Simulation summary

Calculations on the sodium copper niobium sulfide Na₂CuNbS₄ (#111) with DFT (r2SCAN) yield a r2SCAN gap without SOC of 2.19 eV.
With DFT (r2SCAN), we obtain for the lanthanum aluminum oxide La₂Al₄O₉ (#55) a r2SCAN gap without SOC of 4.32 eV.
With DFT (r2SCAN), we obtain for GaI (gallium monoiodide) (#139) a r2SCAN gap without SOC of 1.11 eV.
Calculations on RbCuMgSe2 (Cmme) with DFT (r2SCAN) yield a r2SCAN gap without SOC of 2.45 eV.
With DFT (r2SCAN), we obtain for K2Be(SO4)2·2H2O (P21/c) a r2SCAN gap without SOC of 6.06 eV.
With DFT (r2SCAN), we obtain for the potassium silver lanthanum bromide K₂AgLaBr₆ (#14) a r2SCAN gap without SOC of 3.67 eV.
Calculations on Na₃PaF₈ (sodium octafluoroprotactinate(V)) (#221) with DFT (r2SCAN) yield a r2SCAN gap without SOC of 4.93 eV.
With DFT (r2SCAN), we obtain for Ca₄SbNTe (#63) a r2SCAN gap without SOC of 1.00 eV.
Calculations on LaScO₃ (lanthanum scandate) (#194) with DFT (r2SCAN) yield a r2SCAN gap without SOC of 3.73 eV. In experiments on LaScO3 (Pnma), the band gap is 6.0 eV (onset of optical conductivity).
Calculations on C20H18Br2O4 (P-1) with DFT (r2SCAN) yield a r2SCAN gap without SOC of 2.97 eV.
With DFT (r2SCAN), we obtain for the lanthanum bismuth chloride LaBiCl₆ (#12) a r2SCAN gap without SOC of 4.15 eV.
With DFT (r2SCAN), we obtain for the rubidium potassium indium chloride RbK₃In₂Cl₆ (#12) a r2SCAN gap without SOC of 3.70 eV.
Calculations on C₁₅H₁₂N₄O₂ (#2) with DFT (r2SCAN) yield a r2SCAN gap without SOC of 2.19 eV.
Calculations on C3H8ON2 (P21212) with DFT (r2SCAN) yield a r2SCAN gap without SOC of 5.22 eV.
Calculations on tetragonal lead tellurite with DFT (r2SCAN) yield a r2SCAN gap without SOC of 3.18 eV.
With DFT (r2SCAN), we obtain for CsAl3(Se2O5)3(SeO3)2 (P-62c) a r2SCAN gap without SOC of 3.93 eV.
Calculations on Pt(NO₃)₂ (platinum(II) nitrate) (#14) with DFT (r2SCAN) yield a r2SCAN gap without SOC of 2.37 eV.
Calculations on Cs₂CaGeI₆ (#123) with DFT (r2SCAN) yield a r2SCAN gap without SOC of 1.26 eV.
Calculations on TaON (C2/m) with DFT (r2SCAN) yield a r2SCAN gap without SOC of 2.64 eV. Experiment gives it a band gap of 2.03 eV (powder, optical).
Calculations on the cesium calcium chloride CsCa₂Cl₅ (#71) with DFT (r2SCAN) yield a r2SCAN gap without SOC of 5.20 eV.
Calculations on the potassium protactinium antimonide KPaSb₂ (#166) with DFT (r2SCAN) yield a r2SCAN gap without SOC of 0.98 eV.
With DFT (r2SCAN), we obtain for RbGa(SeO₃)(SeO₄) (#166) a r2SCAN gap without SOC of 3.25 eV.
Calculations on CsBa₂SnS₄Cl (#140) with DFT (r2SCAN) yield a r2SCAN gap without SOC of 2.73 eV. Experiment gives CsBa2SnS4Cl (α, monoclinic) a band gap of 2.6 eV.
With DFT (r2SCAN), we obtain for C₁₆H₂₀N₆O₈Zn (#2) a r2SCAN gap without SOC of 2.28 eV.